First-principles data

AlLu3O6 (Cmc21), +2.4% (100) biaxial strain; HSE06; theoretical band gap 5.70 eV
CoV11 (Immm), uniaxial strain ∥ [001]: -1.2%; r2SCAN; longest distance from V to its first shell of neighbours 2.616 Å; mean transverse strain 0.501 %
Al3Cu3Ir2 (P3m1), +1.5% (0001) biaxial strain; revTPSS; density of states within about 0.2 eV of the Fermi level 0.311 states/eV per atom
WMoRuNi (Pmm2), +1.6% uniaxial strain along [010], other dimensions held; LDA; density of states within about 0.2 eV of the Fermi level 0.993 states/eV per atom; mean Fermi velocity 3.417 10⁵ m/s
ordered InTe0.5Se0.5 (P63mc); PET-MAD-S 1.6+D3(BJ) (machine-learned potential); formation energy -0.55 eV/atom
Ge4SPoTe2 (Fmm2), +2.4% (001) biaxial strain; PBEsol; energy relative to the unstrained cell 9.146 meV/atom; mean in-plane stress, positive in tension 2.328 GPa
YCu2AlGa (I4mm); PBEsol; lattice constant a 4.137 Å; lattice constant c 9.820 Å; density 6.181 g/cm³; mean distance to the nearest neighbour 2.552 Å; shortest distance from Y to its first shell of neighbours 3.166 Å; longest distance from Y to its first shell of neighbours 3.225 Å
C18H4F4N4S4 (P-1); r²SCAN+D3(BJ); hole mass (harmonic mean over directions) 3.008 m_e
Mn3Al2B2 (Cmmm), spins alternating (001) planes; r2SCAN; net magnetic moment 0.00 μB/atom
W2Rh2CoAl5 (P1), P1 order; HSE06 (remark: doubtful: it includes the strain energy of another functional's geometry); energy relative to the C2/m order -0.073 meV/atom
ZnSb2 (P-3m1); r²SCAN+D4; density of states within about 0.2 eV of the Fermi level 0.408 states/eV per atom; mean Fermi velocity 8.984 10⁵ m/s
IrV11 (Immm); optPBE-vdW; volume 13.5 Å³/atom
SnInSc4C2 (P-6m2); PET-OMAD-S (machine-learned potential); volume 17.9 Å³/atom
Ga2MoW2 (P4/mbm); WC (remark: doubtful: it includes the strain energy of another functional's geometry); formation energy 0.28 eV/atom
CsRbMgH4 (Cmcm); PBEsol; theoretical smallest direct gap 3.181 eV
Mo3CAs (Cmcm), +1.5% biaxial strain in the (001) plane; MS1; density of states within about 0.2 eV of the Fermi level 0.760 states/eV per atom
NiAs-type SnAu; HSE06; bulk modulus 82 GPa
Tl2Te5 (Cmc21); r²SCAN+rVV10; density 6.992 g/cm³; mean distance to the nearest neighbour 2.971 Å; lattice constant a 4.470 Å; lattice constant b 16.75 Å; lattice constant c 13.28 Å; mean distance from the Tl site to its 4 nearest neighbours 3.140 Å
MoWNbS6 (P3m1), +3% [11-20] uniaxial strain, lateral dimensions fixed; rVV10; density of states within about 0.2 eV of the Fermi level 0.329 states/eV per atom; energy relative to the unstrained cell 9.780 meV/atom; uniaxial stress, positive in tension 5.322 GPa
Ag4NiSc5 (P4/mmm); HSE06; formation energy -0.32 eV/atom
RuSr2S4 (I4/mmm), 1 GPa; SCAN+rVV10; density of states within about 0.2 eV of the Fermi level 0.617 states/eV per atom
Pb2NaYS4 (P2/m); r2SCAN; volume 24.4 Å³/atom
Ta10FeCo (I4/mmm); SevenNet-0 (machine-learned potential); elastic constant C44 22.01 GPa; Poisson's ratio (Hill average) 0.452; longitudinal speed of sound in a polycrystal 3.857 km/s; transverse speed of sound in a polycrystal 1.143 km/s; elastic Debye temperature 150.7 K
WSrO4 (I41/amd); HSE06; bulk modulus 64 GPa; vs experimental value: WSrO4 (scheelite, I41/a): bulk modulus = 63 GPa (powder, ADXRD in diamond-anvil cell)